LaRuAsO (P4/nmm): calculated and measured properties

### Lattice constant c
| source | value | notes |
|---|---|---|
| GGA-PBEsol | 8.419 Å | calculated |
| r²SCAN | 8.57 Å | calculated |
| expt. | 8.491 Å | ZrCuSiAs type, tetragonal, 300 K, powder XRD |
| expt. | 8.488 Å | - |

### Debye temperature
| source | value | notes |
|---|---|---|
| r²SCAN | 326 K | calculated |
| expt. | 330 K | ZrCuSiAs type, tetragonal, ceramic, calorimetric, low-temperature heat capacity |

### Lattice constant a
| source | value | notes |
|---|---|---|
| GGA-PBEsol | 4.093 Å | calculated |
| r²SCAN | 4.124 Å | calculated |
| expt. | 4.119 Å | - |
| expt. | 4.12 Å | ZrCuSiAs type, tetragonal, 300 K, powder XRD |